Q: What does MS-PBEl give for HfNb2N [P4/nmm]?
A: The density of states within about 0.4 eV of the Fermi level is 0.809 states/eV per atom.

Task: estimate the DFT (PBEsol) result for LaNbVSi2C [P4/mmm] (SL with (m, n) = (2, 2)).
Answer: volume 16.2 Å³ per atom

Q: What does hybrid DFT (HSE06) give for AlGaTe3 [Imm2] (SL with (m, n) = (1, 1))?
A: The formation energy is -0.49 eV per atom.

Task: estimate the DFT (r2SCAN) result for L10 NiFe.
Answer: elastic constant C13 152.7 GPa, elastic constant C33 300.6 GPa, elastic constant C44 116.1 GPa, largest spin moment on one atom 2.956 μB, Poisson's ratio (Hill average) 0.318 and longitudinal speed of sound in a polycrystal 5.933 km/s
As measured, NiFe (alloy, Fm-3m) has an ordered moment of 2.6 μB (for Fe, neutron diffuse scattering).

Task: estimate the r2SCAN+D3(BJ) result for ordered Ta0.5Nb0.5S2 [P-6m2] (SL with (m, n) = (1, 1)).
Answer: density of states within about 0.4 eV of the Fermi level 0.650 states/eV per atom

Q: What does DFT (r2SCAN) give for ZrMnCoPb [F-43m] (remark: not the ground state; doubtful: the cells may be in different spin or electronic states, so their differences needn't come from the stated change)?
A: The formation energy is 0.04 eV per atom.

Q: What does hybrid DFT (HSE06) give for TaRu2In [Fm-3m]?
A: The formation energy is -0.59 eV per atom.

Q: What does rVV10 give for a sheet of BSe?
A: The formation energy is -0.04 eV per atom.